First-principles data

formula & symmetry & system & observed & method & volume [Å³ per atom] \\
\hline
ScSbSe$_3$ & R3m & at 8 GPa & - & PET-MAD-S 1.6 (machine-learned potential) & 22.1 \\
TlBiS$_2$ & R$\bar{3}$m & - & volume 26.59 Å³/atom (295 K, diffraction) & PET-MAD-S 1.6 (machine-learned potential) & 27.4 \\
ordered Sn$_{0.5}$Si$_{0.5}$C & P$\bar{4}$m2 & - & - & DFT-PBE & 13.2 \\
HfRu2TiO8 & Pm & at 8 GPa & - & DFT-PBEsol & 10.5 \\
CoZnOS & P3m1 & - & - & CHGNet 0.3.0 (machine-learned potential) & 15.8 \\
CaY$_6$Li & P$\bar{6}$m2 & - & - & PET-OMAD-S (machine-learned potential) & 30.6 \\
Hf6CN5 & C2/m & -0.8% uniaxial strain along [100] & - & PET-OMAD-S (machine-learned potential) & 11.5 \\
LaPdIn & P$\bar{6}$2m & - & - & PET-MAD-S 1.6 (machine-learned potential) & 24.2 \\
ordered Cd$_{0.5}$Zn$_{0.5}$S & P3m1 & - & - & DFT-PBE & 23.1 \\
ZnGa$_6$SiN$_8$ & Pm & - & - & GFN1-xTB (tight binding) & 12.7 \\
orthorhombic tridymite (SiO$_2$) & C222$_1$ & +4.5% uniaxial strain along [010] & unstrained SiO2 (C2221): volume 15.08 Å³/atom (diffraction) & DFT-r2SCAN & 15.4 \\
ordered Sn$_{0.25}$Ge$_{0.25}$Si$_{0.5}$O$_2$ & Pm & - & - & SevenNet-l3i5 (machine-learned potential) & 9.5 \\